DFT results

1. Na5InTe3 [#14]: r²SCANh magnetic moment 0.00 μ_B/atom
2. Sc7B2N5H2 [#160]: r²SCAN mean surface energy of the equilibrium morphology 1.14 J m⁻², percentage area of the main crystallographic form in the equilibrium habit 50 %, equilibrium morphology flatness 2.41, elongation of the Wulff shape 1, sphericity of the equilibrium crystal shape 0.75, E_f of a 5 nm nanoparticle -1.533 eV/atom
3. η′-Cu6Sn5(112): r²SCAN r2SCAN molecular adsorption energy of H2O -0.33 eV
4. MgTa2O6 [#136]: r²SCAN shear modulus 102 GPa, Young modulus 260 GPa
5. Bi3Sb2Br15 [Cmc21]: r²SCAN+rVV10 magnetic moment 0.00 μ_B/atom
6. Cs5Ba4Ca10Sn5As4 [#99]: r²SCAN+rVV10 volume per atom 38.9 Å³/atom
7. Ag2ZnSnTe3S [Cm]: r²SCAN+rVV10 magnetic moment 0.00 μ_B/atom
8. TlHo3(AsO4)4 [#115]: r²SCAN+rVV10 bulk modulus B 147 GPa
9. HfMoN [#129]: r²SCAN crystallographic density Dx 12.15 g/cm³, energy relative to the most stable decomposition products 35 meV/atom, cohesive energy (E_coh) 6.87 eV/atom, DOS at EF 0.35 per eV per atom
10. Sr4H2O3(0001) [#166]: r²SCAN surface energy 0.30 J m⁻²
11. TiSi2N4 [#164]: HSE06 calculated Eg^dir 2.73 eV
12. Ba2Nd2Cd2H [#139]: r²SCAN+rVV10 volume per atom 32.4 Å³/atom
13. Cs2Ir5O10 [C2/m]: r²SCAN crystallographic density Dx 7.78 g/cm³, energy relative to the most stable decomposition products 101 meV/atom, cohesive energy (E_coh) 4.79 eV/atom, DOS at EF 0.43 per eV per atom
14. La3BiO6 [#206]: HSEsol magnetic moment 0.00 μ_B/atom
15. Mn2Fe9Hg3 [#123]: r²SCAN volume per atom 14.7 Å³/atom
16. Er4WN4 [P4/nmm]: r²SCAN crystallographic density Dx 11.79 g/cm³, energy relative to the most stable decomposition products 54 meV/atom, DOS at EF 0.11 per eV per atom
17. Sr2BiRuO6 [C2/m]: HSE06 calculated Eg^dir 1.34 eV
18. Ba3Ti2O6Br [#129]: r²SCAN+rVV10 maximum atomic magnetic moment μ_max 0.39 Bohr magnetons, magnetic polarization J 0.05 T, magnitude of the spin polarization at the Fermi level 81 %, energy by which FM order is favored over the best competing order 15 meV per magnetic atom
19. AcRu2Ge2 [#129]: r²SCAN crystallographic density Dx 9.81 g/cm³, energy relative to the most stable decomposition products 157 meV/atom, cohesive energy (E_coh) 5.32 eV/atom, DOS at EF 0.57 per eV per atom
20. NiGa2(110) [#225], treated as non-magnetic: r²SCAN work function Φ 4.66 eV
21. Mg3RuI8 [R-3m]: HSE06+D3 calculated bandgap energy 2.59 eV
22. KSc6Zr2N9 [#194]: r²SCAN magnetic moment 0.00 μ_B/atom
23. Hg2CdZnTe4(102) [#121]: r²SCAN+rVV10 surface energy 0.33 J m⁻²
24. NaBaHfSbO6(110) [#216]: r²SCAN surface energy 1.48 J m⁻²
25. Ta2C [#186]: PBEsol volume per atom 13.6 Å³/atom [experimental value: Ta2C (P-3m1): volume = 13.77 Å³/atom (293 K, diffraction)]
26. Ta2CTe2 [P63mc]: rev-vdW-DF2 magnetic moment 0.00 μ_B/atom
27. HgW4S8 [#38]: r²SCAN magnetic moment 0.00 μ_B/atom
28. Mg3Mn2Ti5N10 [#11]: r²SCAN maximum atomic magnetic moment μ_max 3.59 Bohr magnetons, energy by which FM order is favored over the best competing order -54 meV per magnetic atom
29. W3ReSi8(021) [#65]: the study of adsorption in HSE06+D4 (starting from r²SCAN's structures) H* adsorption energy ΔE_ads (hybrid DFT, HSE06+D4) -0.74 eV, Cl* adsorption energy ΔE_ads (hybrid DFT, HSE06+D4) -1.20 eV, difference in adsorption energies ΔE_ads(H) − ΔE_ads(Cl) from D4-corrected HSE06 0.46 eV
30. La3ZnGaSeS6 [P63]: r²SCAN+rVV10 E_f -1.90 eV/atom
31. K2MgS2 [#72]: HSE06 calculated bandgap energy 3.90 eV
32. MgBe3Te4 [#31]: the study of doping limits (r²SCAN, against HSE06's band edges) n-type dopability limit below the conduction-band minimum (CBM) 1.05 eV